According to r²SCAN, CsCl-type ruthenium monosilicide [#221] has a G_H of 115.9 GPa, a Hill Young's modulus E_H of 306.1 GPa, an elastic constant C11 of 549.6 GPa, an elastic constant C12 of 151.7 GPa, an elastic constant C44 of 79.41 GPa and a ν_VRH of 0.321.
At the r2SCAN+rVV10 level, TiSnS3Se [#156] (remark: doubtful: the gap is so narrow that the bands may be inverted) shows an electron effective mass m* of 0.67 m_e.
According to PBE+D3(BJ), VPtSSe3 [#156] has a unit-cell parameter a of 3.581 angstrom, a lattice parameter c of 10.48 angstrom, a ρ_calc of 7.350 g/cm³, an average nearest-neighbor distance of 2.470 angstrom, a shortest bond length from Pt to its first coordination sphere of 2.487 angstrom and a maximum distance from Pt to its first-shell neighbors of 2.493 angstrom.
According to rev-vdW-DF2, Al6Se5S [Cm] has a ΔE_f of -0.78 eV atom⁻¹.
According to r²SCAN, ScBP2 [#164] has a unit-cell parameter a of 3.294 angstrom, a lattice parameter c of 12.88 angstrom, a ρ_calc of 3.231 g/cm³ and an average nearest-neighbor distance of 2.255 angstrom.
At the LDA level, AlSbSeTe2 [R3m] shows a lowest optical phonon frequency at Γ (imaginary shown as negative) of 47.26 cm-1.
At the GGA-PBE level, CSi11 [#156] shows a ΔE_f of 0.16 eV atom⁻¹.
According to PET-OMAD-S+D3(BJ) (machine-learned potential), GeSi2N4 [#11] (+0.8% (001) biaxial strain) has a ΔE vs. the undeformed cell of 1.716 meV/atom and an average of the two in-plane principal stresses (tension taken as positive) of 3.123 GPa.
At the GGA-PBE level, GeBiTe2 [R-3m] (P2/m order with 50% unlike pairs) shows a volume of 30.5 Å³/atom.
According to GGA-PBE, cubic perovskite cesium lead trifluoride (-1.5% (001) biaxial strain) (remark: doubtful; without LO-TO splitting) has a highest optical phonon frequency at Γ of 192 cm-1.
According to GGA-PBEsol, cubic boron arsenide [#216] has an electron effective mass m* of 0.29 m_e.
According to LDA, PbZnS2 [#166] has a ΔE_f of -0.60 eV atom⁻¹.
At the HSE06@PBE level, beta-Li3N [P63/mmc] shows a calculated energy gap of 2.31 eV. When Li3N (hexagonal alpha-Li3N, P6/mmm) is measured, the band gap is 2.18 eV (single crystal, optical measurement).
According to GGA-PBE, a 2D sheet of In4TeS3 (biaxial in-plane strain ε = +1%) has an average nearest-neighbor distance of 2.606 angstrom, a thickness t measured between outermost atomic centres of 3.489 angstrom, a shortest bond length from S to its first coordination sphere of 2.552 angstrom and a maximum distance from S to its first-shell neighbors of 2.604 angstrom.
According to HSE06@PBE, PbGe2SiO8 [#5] has a calculated E_g (direct) of 3.224 eV.
According to SCAN, SnSiO4 [#65] (-1% (001) biaxial strain) has a ΔE vs. the undeformed cell of 3.169 meV/atom and an average of the two in-plane principal stresses (tension taken as positive) of -4.829 GPa.
At the GGA-PBE level, trigonal tellurium (-0.75% (10-10) biaxial strain) (remark: doubtful: the gap is so narrow that the bands may be inverted) shows a hole eff. mass (directional harmonic avg.) of 0.152 m_e. Experimentally, unstrained Te (P3121) has a hole mass of 0.19 m_e.
According to r²SCAN, wurtzite magnesia has a volume of 11.8 Å³/atom. In the lab, MgO (Fm-3m) shows a volume of 9.34 Å³/atom (diffraction).
At the GGA-PBEsol level, ZrTi3Si3Ge [Pm] (+1.6% biaxial strain in the (001) plane) shows a calculated energy gap of 0.00 eV.
At the r²SCAN level, cubic Sr2CdWO6 (external pressure of 2 GPa) shows a unit-cell parameter a of 8.215 angstrom, a ρ_calc of 6.798 g/cm³, an average nearest-neighbor distance of 2.138 angstrom and a ⟨d⟩ from the Cd site to its 6 NNs of 2.199 angstrom.
At the r²SCAN level, TaNb4N5 [#187] (+2.4% (11-20) biaxial strain) shows a unit-cell parameter a of 2.995 angstrom, a lattice parameter c of 14.74 angstrom, a ρ_calc of 9.193 g/cm³, an average nearest-neighbor distance of 2.246 angstrom, a shortest bond length from Ta to its first coordination sphere of 2.241 angstrom and a maximum distance from Ta to its first-shell neighbors of 2.278 angstrom.
At the GGA-PBE level, tantala [#55] (-1.2% (010) biaxial strain) shows a ΔE vs. the undeformed cell of 1.012 meV/atom and an average of the two in-plane principal stresses (tension taken as positive) of -0.718 GPa.
At the LDA level, potassium hexachlorotellurate [#225] shows a B_0 of 24 GPa.
At the RPBE level, BaSr2P2O8 [#166] (+4.5% (0001) biaxial strain) shows an electron effective mass m* of 0.43 m_e.
At the vdW-DF level, La3TiAl2O9 [P4/mmm] (remark: doubtful: it includes the strain energy of another functional's geometry) shows a ΔE_f of -3.42 eV atom⁻¹.
At the LDA level, Pb4GeSn3 [#3] (+1% uniaxial deformation along [001]) shows a volume of 33.6 Å³/atom.
According to GGA-PBE, HfGeO4 [Pnc2] has a lowest optical phonon frequency at Γ (imaginary shown as negative) of 94.08 cm-1, a mean high-frequency relative permittivity of 4.774 and a mean long-wavelength refractive index of 2.185.
According to r2SCAN+rVV10, Cs4ZnHgCl8 [Pm] has an electron effective mass m* of 0.87 m_e.
According to r²SCAN, Mo2GaC MAX phase [P63/mmc] has a density of electronic states g(E) within roughly 0.2 eV on either side of the Fermi level of 0.531 states/eV per atom.
At the LDA level, Hg2ZnTe3 [#5] shows an electron effective mass m* of 0.29 m_e.
According to r²SCAN, HfMo2N3 [#187] (+2.4% (0001) biaxial strain) has a volume of 11.0 Å³/atom.
At the GGA-PBEsol level, CdZn2SeTe2 [#8] (+2.4% (010) biaxial strain) shows a calculated energy gap of 0.41 eV.